1. gray antimony (Sb), (101̄0)-plane biaxial strain: +3%: v2-sregTM density of states within about 0.2 eV of the Fermi level 0.093 states/eV per atom
2. trigonal PtPd₂ [P3̄m1]: HSE12 density of states within about 0.4 eV of the Fermi level 1.084 states/eV per atom
3. monoclinic Cd₄Mg₂Se₃STe₂ [C2]: PBEsol mean electron effective mass 0.11 m_e
4. chalcopyrite AgGaS2 [I-42d]: TASK calculated smallest direct gap 2.360 eV; vs expt.: band gap 2.62 eV (298 K)
5. monoclinic Ca₄Sn₂TeSe₅ [C2/m]: r²SCAN volume 27.9 Å³/atom
6. rhombohedral NiVF₆ [R3̄]: SevenNet-l3i5 (machine-learned potential) (remark: not the ground state) volume 13.7 Å³/atom
7. trigonal VInPF₆ [P3]: r²SCAN formation energy -2.35 eV/atom
8. ScSi2 [Cmcm]: r²SCAN+SOC density of states within about 0.2 eV of the Fermi level 0.362 states/eV per atom
9. tetragonal Zr₂InSn [P4/mmm]: BLYP density of states within about 0.2 eV of the Fermi level 0.599 states/eV per atom, mean Fermi velocity 4.899 10⁵ m/s
10. hexagonal VAuGa [P6̄2m]: PBEsol (remark: not the ground state) transverse speed of sound in a polycrystal 1.956 km/s, elastic Debye temperature 263.8 K
11. tetragonal Cs₂AuI [P4/mmm]: WC volume 40.9 Å³/atom
12. monoclinic Sr₂CN₂Cl₂ [C2/m]: WC calculated band gap 4.17 eV
13. rhombohedral CaSc₂ZrO₆ [R3]: MACE-MPA-0+D3(BJ) (machine-learned potential) formation energy -3.61 eV/atom
14. MgLuNi2P2 [P-3m1], on the lattice of MgLaNi2P2: r²SCAN mean distance to the nearest neighbour 2.482 Å, mean distance from the Lu site to its 14 nearest neighbours 3.024 Å
15. rhombohedral Rb₂PbGeBr₆ [R3̄], at p = 3 GPa: PBEsol (remark: without LO-TO splitting) highest zone-center phonon frequency 180 cm-1
16. tetragonal NaAg₂PoF [P4/mmm]: PBEsol+SOC density of states within about 0.4 eV of the Fermi level 0.153 states/eV per atom
17. RbZnSb [P-6m2]: QSGW calculated band gap 1.52 eV
18. rhombohedral ZrNbC₂ [R3m]: PBEsol calculated band gap 0.00 eV
19. monoclinic LiO [C2/m]: PBEsol volume 8.8 Å³/atom; vs expt.: LiO (P63/mmc): volume 8.37 Å³/atom (diffraction)
20. orthorhombic ZrSe₂ [Pbca]: r²SCAN lowest optical phonon at the zone centre (negative if imaginary) 50.04 cm⁻¹
21. triclinic CsKSb₂SSe₃ [P1], (001)-plane biaxial strain: -0.75%: LDA energy relative to the unstrained cell 0.281 meV/atom, mean in-plane stress, positive in tension -0.187 GPa
22. tetragonal SnCd₂Hg₂Se₅ [I4̄m2]: AK13 calculated band gap 0.66 eV
23. hexagonal CaPtAl [P6̄2m]: PBEsol formation energy -0.89 eV/atom
24. rhombohedral B₄PAs₂Sb [R3m]: PBEsol bulk modulus 134 GPa